Simulation summary

| Crystal | Symmetry | System | expt. | Theory | Remark | Result |
|---|---|---|---|---|---|---|
| tetragonal NbZn2 | #139 | - | NbZn2 (P63/mmc): volume = 15.02 Å³/atom (diffraction) | DFT-PBEsol | - | volume 15 Å³ per atom |
| tetragonal FePd2Cu | #123 | - | - | DFT (LDA) | - | density of states within about 0.2 eV of the Fermi level 0.728 states/eV per atom; mean Fermi velocity 4.142 10⁵ m/s; spin polarisation near the Fermi level -54.65 %; largest spin moment on one atom 2.897 μB |
| monoclinic Lu4PAsBiSb | #10 | - | - | DFT (r2SCAN) | without LO-TO splitting | highest zone-center phonon 261 cm⁻¹ |
| Y4Te3S4 | C2/m | - | - | DFT (r2SCAN) | - | shortest distance from S to its first shell of neighbours 2.684 Å; longest distance from S to its first shell of neighbours 2.758 Å |
| hexagonal InGa2As3 | #186 | - | - | DFT (LDA) | - | volume 24 Å³ per atom |
| cristobalite-type BPO4 | I-4 | at 12 GPa | - | hybrid DFT (HSE06) | - | calculated band gap 10.1 eV |
| Ag2HgGeS2Se2 | Fmm2 | - | - | DFT (r2SCAN) | - | calculated smallest direct gap 0.216 eV |
| orthorhombic aluminum orthoarsenate | #65 | - | - | hybrid DFT (HSE06) | - | calculated band gap 3.5 eV |
| PtS | P42/mmc | -2.4% biaxial strain in the (110) plane | - | DFT (r2SCAN) | - | energy relative to the unstrained cell 10.31 meV/atom; mean in-plane stress, positive in tension -3.659 GPa |
| rhombohedral RbAg2RhF6 | #148 | +1.6% biaxial strain in the (11-20) plane | - | r²SCANh | - | calculated smallest direct gap 3.410 eV |
| kesterite copper zinc tin sulphide | - | +1% uniaxial strain along [001] | - | hybrid DFT (HSE06) | - | calculated band gap 1.4 eV |
| triclinic BaAg2GeSSe3 | #1 | -1% uniaxial strain along [100] | - | PET-OMat-S (machine-learned potential) | - | volume 27 Å³ per atom |
| orthorhombic In3AlP2Sb2 | #25 | - | - | vdW-DF-C09 | - | formation energy -0.1 eV per atom |
| rhombohedral Cd4SSe2Te | #160 | -1% biaxial strain in the (10-10) plane | - | DFT-PBEsol | - | calculated band gap 0.0 eV |
| Ba2ZrTiO6 | Fm-3m | - | - | DFT (r2SCAN) | - | formation energy -3.5 eV per atom |
| orthorhombic Ba3PbSbSe2Br | #71 | - | - | PET-OMAD-S (machine-learned potential) | - | elastic Debye temperature 162.7 K |